Comparing methods with experiment: lattice constant a

zinc-blende SiC: calculated: PBE0 4.348 Å; DFT-HSE06 4.349 Å; DFT (LDA) 4.335 Å; BEEF-vdW 4.372 Å; DFT-PBEsol 4.359 Å | lab: 4.36 Å (β, cubic, 300 K); 4.36 Å (3C, 300 K)
CaAu2Ge2 (I4/mmm): calculated: DFT-r2SCAN 4.447 Å | lab: 4.43 Å (ThCr2Si2 type, X-ray diffraction)
SrMg2Sb2 (P-3m1): calculated: DFT-r2SCAN 4.724 Å; DFT-PBE 4.751 Å; DFT-PBEsol 4.701 Å | lab: 4.7 Å (diffraction); 4.701 Å (polycrystal, powder X-ray diffraction)
Gd3Ni7B2 (P63/mmc): calculated: PBE+U 5.12 Å | lab: 5.118 Å (298 K); 5.115 Å (298 K)